{"formula": "hexagonal AuInSn2", "sg": "P-6m2, No. 187", "xc": "DFT (LDA)", "remark": "doubtful: it includes the strain energy of another functional's geometry", "energy of formation [eV per atom]": -0.1}
{"formula": "ZrSn3S8", "sg": "P2/m", "case": "sheet, 1 layer", "xc": "DFT (LDA)", "remark": "doubtful: it includes the strain energy of another functional's geometry", "energy of formation [eV per atom]": -0.7}
{"formula": "La2Rh2Cd", "sg": "P4/mbm", "xc": "MACE-MPA-0 (machine-learned potential)", "energy of formation [eV per atom]": -0.7}
{"formula": "monoclinic NaLiO4", "sg": "P2/m, No. 10", "xc": "DFT-PBEsol", "energy of formation [eV per atom]": -0.9}
{"formula": "Na3Ag2Cl5", "sg": "R-3m", "xc": "PET-MAD-S 1.6 (machine-learned potential)", "energy of formation [eV per atom]": -1.5}
{"formula": "monoclinic Co4IrPtNi2Si8", "sg": "Cm, No. 8", "xc": "DFT-PBEsol", "energy of formation [eV per atom]": -0.7}
{"formula": "L12 Ni3Ga", "xc": "PET-OMat-S (machine-learned potential)", "energy of formation [eV per atom]": -0.3}
{"formula": "monoclinic TiSnSe4", "sg": "P21/m, No. 11", "xc": "MACE-MPA-0 (machine-learned potential)", "remark": "doubtful: it includes the strain energy of another functional's geometry", "energy of formation [eV per atom]": -0.7}
{"formula": "rhombohedral Ag2ClBr", "sg": "R-3m, No. 166", "xc": "DFT-PBEsol", "energy of formation [eV per atom]": -0.4}
{"formula": "orthorhombic Pb2Ge2SSeTe2", "sg": "Pmm2, No. 25", "xc": "DFT-PBE", "energy of formation [eV per atom]": -0.3}
{"formula": "rhombohedral Ga2Al3As4Sb", "sg": "R3m, No. 160", "xc": "PBE+D3(BJ)", "remark": "doubtful: it includes the strain energy of another functional's geometry", "energy of formation [eV per atom]": -0.3}
{"formula": "tetragonal molybdenum disilicide", "xc": "DFT (LDA)", "remark": "doubtful: it includes the strain energy of another functional's geometry", "energy of formation [eV per atom]": -0.6, "experiment": "formation enthalpy -132 kJ/mol (298 K, Knudsen effusion)"}
{"formula": "ilmenite magnesium metastannate", "xc": "MACE-MPA-0+D3(BJ) (machine-learned potential)", "energy of formation [eV per atom]": -2.4}
{"formula": "KLi4NbO5", "sg": "P-1", "xc": "MS2", "remark": "doubtful: it includes the strain energy of another functional's geometry", "energy of formation [eV per atom]": -2.4}
{"formula": "hexagonal Tl2VCS", "sg": "P-6m2, No. 187", "xc": "DFT (LDA)", "remark": "doubtful: it includes the strain energy of another functional's geometry", "energy of formation [eV per atom]": 0.3}
{"formula": "monoclinic In3GaSb4", "sg": "Pm, No. 6", "xc": "PET-OMat-S (machine-learned potential)", "energy of formation [eV per atom]": -0.1}
{"formula": "In3Ga3P3Sb2As", "sg": "Cm", "xc": "PET-OMAD-S (machine-learned potential)", "energy of formation [eV per atom]": -0.2}
{"formula": "monoclinic In2GaPAs2", "sg": "Cm, No. 8", "xc": "PET-MAD-S 1.6 (machine-learned potential)", "energy of formation [eV per atom]": -0.4}
{"formula": "cubic Y4MgZnS8", "sg": "F-43m, No. 216", "xc": "DFT-PBEsol", "energy of formation [eV per atom]": -1.8}
{"formula": "C49 TiSi2", "sg": "Cmcm", "xc": "rVV10", "remark": "doubtful: it includes the strain energy of another functional's geometry", "energy of formation [eV per atom]": -0.4, "experiment": "TiSi2 (Fddd): formation enthalpy -171 kJ/mol (solute-solvent drop calorimetry)"}
{"formula": "KNaBaSnO4", "sg": "P-1", "xc": "LAK", "remark": "doubtful: it includes the strain energy of another functional's geometry", "energy of formation [eV per atom]": -2.0}
{"formula": "cubic TaMn2Al", "sg": "Fm-3m, No. 225", "xc": "DFT-PBE", "remark": "doubtful: it includes the strain energy of another functional's geometry", "energy of formation [eV per atom]": -0.3}
{"formula": "monoclinic Bi4AsTe4Cl", "sg": "C2/m, No. 12", "xc": "RPBE+D3", "remark": "doubtful: it includes the strain energy of another functional's geometry", "energy of formation [eV per atom]": -0.3}
{"formula": "Mg2ZnCdSn4O12", "sg": "Pm", "xc": "SevenNet-0 (machine-learned potential)", "energy of formation [eV per atom]": -1.8}
{"formula": "monoclinic NbWS2Se2", "sg": "Pm, No. 6", "case": "atomically thin sheet, layer count 1", "xc": "DFT-PBEsol", "remark": "doubtful: it includes the strain energy of another functional's geometry", "energy of formation [eV per atom]": -0.9}
{"formula": "hexagonal Hf5ZrN6", "sg": "P-6m2, No. 187", "xc": "DFT (LDA)", "energy of formation [eV per atom]": -2.2}
{"formula": "orthorhombic GaAl4Sb5", "sg": "Imm2, No. 44", "xc": "AM05", "remark": "doubtful: it includes the strain energy of another functional's geometry", "energy of formation [eV per atom]": -0.1}
{"formula": "monoclinic ZrTa2Ga9", "sg": "C2/m, No. 12", "xc": "SevenNet-0 (machine-learned potential)", "energy of formation [eV per atom]": -0.3}
{"formula": "hexagonal Hf6In5", "sg": "P63/mmc, No. 194", "xc": "DFT (r2SCAN)", "remark": "doubtful: it includes the strain energy of another functional's geometry", "energy of formation [eV per atom]": -0.2}
{"formula": "A15 niobium-germanium", "sg": "Pm-3n, No. 223", "xc": "PET-OMAD-S (machine-learned potential)", "energy of formation [eV per atom]": -0.3}
{"formula": "monoclinic Mg2Hg3ZnTe6", "sg": "Cm, No. 8", "xc": "DFT (r2SCAN)", "remark": "doubtful: it includes the strain energy of another functional's geometry", "energy of formation [eV per atom]": -0.5}
{"formula": "rock-salt lithium chloride", "sg": "Fm-3m, No. 225", "xc": "DFT-PBEsol", "energy of formation [eV per atom]": -1.9, "experiment": "formation enthalpy -408.3 kJ/mol (at 298 K)"}